Calculated properties

* MgNiO₂ in C2/m, monoclinic: HSEsol (remark: not the ground state) magnetic moment 0.00 μB/atom
* CoAg in P-6m2: WC magnetic moment 0.84 μB/atom
* CdCoF₄ in Cmmm, orthorhombic, +3% shear strain between [001] and [100]: PBEsol+U magnetic moment 0.50 μB/atom
* Hf₂Nb₂CrN₅ in I4/mmm, tetragonal, -2.4% biaxial strain in the (001) plane: DFT-r2SCAN magnetic moment 0.27 μB/atom
* RbNiSiO4 in Pna21: DFT-r2SCAN magnetic moment 0.00 μB/atom
* RbCoVO4 in Pna21: PBE+U magnetic moment 0.00 μB/atom
* HfWCoSi₂ in I-4m2, tetragonal, +3% biaxial strain in the (001) plane: r2SCAN+rVV10 magnetic moment 0.44 μB/atom
* K6MnCl8 in Fm-3m: DFT-r2SCAN magnetic moment 0.33 μB/atom
* EuZn₂Ge₂ in I4/mmm, tetragonal, on the lattice of EuNi2Ge2: DFT-PBE magnetic moment 1.39 μB/atom; vs observed: unstrained EuZn2Ge2 (I4/mmm): saturation moment per atom 1.32 μB (powder, in a saturating field, 2 K, magnetization at 5.5 T)
* CdCo₂O₄ in Fd-3m, cubic: DFT-r2SCAN magnetic moment 0.00 μB/atom
* Li₃TiFe₄O₈ in P-1, triclinic: PBE+U magnetic moment 0.06 μB/atom
* Li5Cr4MnO10 in R-3m: DFT-r2SCAN magnetic moment 0.80 μB/atom